compound	space group	system	theory	remark	result	experiment
SiBr4	P21/c	at 0.5 GPa	r²SCAN+D3(BJ)	-	lattice constant a 9.866 Å; lattice constant b 6.569 Å; lattice constant c 9.957 Å; density 3.659 g/cm³; mean distance to the nearest neighbour 2.191 Å; shortest distance from Br to its first shell of neighbours 2.189 Å	SiBr4 (P21/c): a = 10.132, b = 6.7, c = 10.239 Å (147 K, synchrotron X-ray powder diffraction, on the paper's own axes); SiBr4 (cubic, Pa-3) at ambient pressure: density 3.292 g/cm³ (194 K)
Au3Cu5Sn8	P-3m1	-	DFT (PBEsol)	-	volume 19.8 Å³ per atom	-
AuCuBr2	P3m1	-	WC	without LO-TO splitting	highest zone-center phonon 192 cm⁻¹	-
HfO2	Pca21	-2% [100] uniaxial strain	PET-MAD-S 1.6 (machine-learned potential)	-	volume 11.0 Å³ per atom	unstrained HfO2 (P21/c): volume 11.53 Å³/atom (diffraction)
Ag2AlSn	P-6m2	-	DFT-LDA	-	theoretical band gap 0.00 eV	-
Mg2OsH6	Fm-3m	-1.5% biaxial strain in the (111) plane	HSE06@PBE	-	theoretical band gap 4.64 eV	-
Zr4Cu4HgGe	Cmmm	+1% equibiaxial strain in (010)	SevenNet-0 (machine-learned potential)	-	volume 17.5 Å³ per atom	-
antiperovskite Co4N	-	+3.38% shear deformation between [001] and [110]	DFT (PBEsol)	-	density of states within about 0.2 eV of the Fermi level 1.369 states/eV per atom; spin polarisation near the Fermi level -80.45 %; largest spin moment on one atom 1.926 μB	Co4N (Pm-3m): ordered moment 1.43 μB (film, for Co, 300 K, XMCD)
As2Sb2SeTe5	-	isolated sheet	DFT (PBEsol)	doubtful	electron affinity 4.46 eV	-
CsRbSr2Cl6	Amm2	-0.5% equibiaxial strain in (001)	DFT (PBE)	-	energy relative to the unstrained cell 0.316 meV/atom; mean in-plane stress, positive in tension -0.140 GPa	-
VCuI2F	C2/m	-	HSE06 hybrid DFT	-	magnetic moment 0.00 μB per atom	-
W2Mo2S7Se	Pm	-	GFN1-xTB (tight binding)	-	electron effective mass 0.78 electron masses	-
Cd2OTe	P3m1	-	DFT (PBE)	-	volume 25.2 Å³ per atom	-
GaB2P3	P3m1	-	DFT (PBEsol)	-	density of states within about 0.4 eV of the Fermi level 0.087 states/eV per atom	-
Ca4GeN4	P21/c	+3% biaxial strain in (010), no Poisson relaxation	r2SCAN meta-GGA	-	theoretical band gap 1.73 eV	-
montroydite (HgO)	Pnma	+0.75% shear strain between [001] and [100]	HSE06@PBE	-	theoretical smallest direct gap 2.700 eV	-
Pd2CoNiO4	P2/m	-1.5% [001] uniaxial strain	PET-OMat-S (machine-learned potential)	-	energy relative to the unstrained cell 2.486 meV/atom; uniaxial stress, positive in tension -4.791 GPa	-
GdInGa2O6	Cm	-	DFT (PBE)	doubtful	hole mass (harmonic mean over directions) 2.505 m_e	-
Sr2BiTaO6	Amm2	-	DFT (PBEsol)	doubtful	electron effective mass 1.60 electron masses	-
4H-SiC	-	+4.5% equibiaxial strain in (0001)	r2SCAN meta-GGA	-	volume 11.3 Å³ per atom	unstrained SiC (24-layer polytype, R3m): volume 10.37 Å³/atom (diffraction)
Sc2MnO4	P4/ncc	-	r2SCAN meta-GGA	-	largest spin moment on one atom 3.480 μB	-
ordered Ga0.5Al0.5N	P3m1	-	DFT (PBE)	-	theoretical smallest direct gap 2.712 eV	-
InSc3O6	Cm	-	r2SCAN meta-GGA	-	theoretical smallest direct gap 4.351 eV	-
ZrSnS4	Cmmm	-	WC	doubtful: it includes the strain energy of another functional's geometry	formation energy -0.89 eV per atom	-